Computed values

tetragonal triuranium silicide was studied in HSEsol, where its volume equals 18.8 Å³/atom. As measured, it has a volume of 19.77 Å³/atom (diffraction).

GdRh2Si2 (I4/mmm) was studied in optB88-vdW, where its volume equals 16.7 Å³/atom.

hexagonal rhenium tetraboride (P6_3/mmc) was studied in optB88-vdW, where its volume equals 8.1 Å³/atom.

cubic CeSn3 (Pm-3m) was studied in r2SCANh, where its volume equals 26.7 Å³/atom. As measured, it has a volume of 26.14 Å³/atom (diffraction).

orthorhombic Ba2InSbSe5 (Cmc2_1) was studied in rVV10, where its volume equals 31.1 Å³/atom. When it is measured, the volume is 29.56 Å³/atom (153 K, diffraction).

tetragonal lanthanum copper oxytelluride (P4/nmm) was studied in HSE06+D3, where its volume equals 19.3 Å³/atom.

Within r²SCAN, dioptase (CuSiO3·H2O) is found to have a volume of 9.9 Å³/atom. Measurements on it find a volume of 9.99 Å³/atom (diffraction).

Within SCAN, cotunnite-type strontium hydride (Pnma) is found to have a volume of 14.5 Å³/atom. Experiment gives it a volume of 14.93 Å³/atom (293 K, diffraction).